First-principles data

At the DFT-PBEsol level, B1 PuTe(110) (8.7-Å-thick slab) shows a work function φ of 3.25 eV.
According to DFT-HSE06, the (100) surface of NaLiZnO2 [C2/m] (21.1 Å film) has a calculated band gap of 3.38 eV.
According to optB88-vdW, a neutral La self-interstitial (La_{i}) in La2PdAs2 [P63/mmc] (30-atom supercell, referenced to the pure elements) (remark: doubtful: it includes the strain energy of another functional's geometry) has a defect formation enthalpy ΔHf of 2.44 eV.
At the DFT (LDA) level, P replacing Ru (PRu) in rutile-type RuO2 (substituted fraction x = 1/8) shows a N(E) within ~0.4 eV of EF of 0.645 states/eV per atom.
At the DFT (LDA) level, Mo3VS6Se2 [P-6m2] (remark: doubtful: the moment doesn't fit the electron count, so bands are partly filled on this k-mesh) shows a maximum atom-resolved spin moment of 0.551 μ_B.
In the lab, LaInO3 (Pnma) shows a volume of 13.97 Å³/atom (295 K, diffraction). At the MACE-MPA-0+D3(BJ) (machine-learned potential) level, LaInO3 [P63/mmc] shows a cell volume per atom of 15.8 Å^3/atom.
According to DFT-HSE06, neutral interstitial F (F_{i}) in Ge7S2Se3Te2 [Cm] (periodic cell with 42 atoms) has a calculated energy of the lowest unoccupied state relative to the highest occupied state of 0.000 eV.
According to DFT-r2SCAN, a neutral Mg monovacancy (VMg) (next to 3 Se and 1 Te) in Mg2Cd4Se3Te3 [Cm] (periodic cell with 36 atoms) has an avg. 1NN radial relaxation around the defect (+ outward, − inward) of -0.044 Å and a largest host-atom relaxation distance of 0.187 Å.
According to r2SCAN+D4, a neutral Cd monovacancy (VCd) (site 2 of 3) in MgCd6ZnSe8 [P-42m] (periodic cell with 32 atoms) (remark: doubtful: the moment doesn't fit the electron count, so bands are partly filled on this k-mesh) has a total magnetic moment per cell of 1.422 μ_B and a maximum atom-resolved spin moment of 0.203 μ_B.
According to DFT-r2SCAN, a neutral Sc monovacancy (VSc) in ScInGaN3 [C2/m] (periodic cell with 24 atoms) has a calculated largest energy gap near the Fermi level of 1.315 eV and a calculated energy of the lowest unoccupied state relative to the highest occupied state of 0.000 eV.
According to r2SCAN+SOC, BaPd2Ga [Pmmn] has a cell volume per atom of 23.6 Å^3/atom.
According to DFT-PBEsol, BaAg2VS4 [I222] has a magnetic moment of 0.13 μ_B/atom.
At the PBEsol+DMFT level, a (0001) surface slab of Y4Ru2Ag (ca. 8 Å thick, in the ordered crystal's own setting, outermost Y sites occupied by La) shows a largest lasting magnetic moment of any d shell in the paramagnetic regime of 0.063 μ_B, a largest instantaneous d-shell moment m_inst of 1.469 μ_B and a quasiparticle mass renormalisation of 1.034.
According to r2SCAN+D4, AgBC4N4 [P-43m] has a calculated largest energy gap near the Fermi level of 4.721 eV and a calculated energy of the lowest unoccupied state relative to the highest occupied state of 4.721 eV.
According to DFT-r2SCAN, Bi replacing Nb (BiNb) in Sc3NbO [R-3m] (substituted fraction x = 1/7) has a substitution energy E_sub of -3.20 eV.
According to EV93, YGa2Sb [P4/mmm] has a N(E) within ~0.4 eV of EF of 0.371 states/eV per atom.
At the PET-OMat-S (machine-learned potential) level, Sc3BiSe6 [P21/m] shows a ΘD (elastic) of 239.5 K.
According to DFT-PBEsol, a neutral Ga monovacancy (VGa) (site 2 of 3) in In4Ga3Sb7 [Imm2] (28-atom supercell, referenced to the pure elements) (remark: doubtful) has a defect formation enthalpy ΔHf of 2.04 eV.
At the AM05 level, HfRhNiZn(100) [I-4m2] (4.0-Å-thick slab) shows a work function φ of 3.81 eV.
In experiments on AgAl (R-3m), the volume is 17.18 Å³/atom (diffraction). At the DFT (LDA) level, AgAl [Fd-3m] shows a cell volume per atom of 15.7 Å^3/atom.
According to DFT (LDA), the (11-20) surface of NiSiP2 [P3m1] (8.6 Å film) has a work function φ of 5.21 eV.
At the MACE-MPA-0 (machine-learned potential) level, a neutral Ca monovacancy (VCa) (site 2 of 2) in Ca3InN3 [Cmcm] (28-atom supercell, referenced to the pure elements) shows a defect formation enthalpy ΔHf of 5.39 eV.
According to DFT-PBEsol, the (110) surface of CsRb4Br5 [I4/mmm] (6.9 Å film) has an ionization energy of 5.71 eV.
At the DFT-PBEsol level, Pt3Pd [P63/mmc] shows a bulk modulus B of 264 GPa.